First-principles data

| compound | space group | case | method | remark | result | observed |
|---|---|---|---|---|---|---|
| Mo1 Zn3 | Pm-3m | - | SevenNet-l3i5 (machine-learned potential) | - | volume 14.7 Å³/atom | - |
| As1 In3 Sb2 | Imm2 | - | DFT (PBE) | without LO-TO splitting | top optical phonon 203 cm-1 | - |
| HgTe5 | Pmna | - | PET-OMAD-S (machine-learned potential) | - | volume 31.0 Å³/atom | - |
| Al1 Cu1 | Pm-3m | started as P4/mmm | DFT (PBE) | - | density of states within about 0.2 eV of the Fermi level 0.347 states/eV per atom; mean Fermi velocity 9.032 10⁵ m/s; energy relative to the CsCl type structure 0.00 meV/atom | - |
| ordered AlSe0.75S0.25 | - | freestanding sheet | DFT (PBEsol) | doubtful | mean electron mass 0.50 m_e | - |
| Cd1 Mn1 Se2 | R-3m | - | DFT (PBEsol) | - | volume 21.1 Å³/atom | - |
| Bi1 Li2 Nb1 Se6 | P4/m | - | DFT (PBEsol) | - | energy of formation -0.43 eV/atom | - |
| Mg1 O3 Zn2 | P3m1 | P3m1 order with 33% unlike pairs | HSE06@PBE | - | calculated band gap 2.97 eV | Mg1 O3 Zn2 (alloy, P63mc): band gap 3.99 eV (film, optical transmission) |
| I2 Sr1 | Fm-3m | +1.5% biaxial strain in the (001) plane | r2SCAN meta-GGA | - | calculated band gap 3.53 eV | - |
| Co2 Mg2 O9 Ta2 | P-3c1 | - | PBE+U | - | net moment 0.40 μB/atom | - |
| O5 Sn1 W1 | I4mm | - | DFT (PBEsol) | - | calculated smallest direct gap 2.504 eV | - |
| ordered W0.5Mo0.5S1.5Se0.5 | P3m1 | at 1 GPa | PBE+D3(BJ) | - | change in volume -1.796 % | - |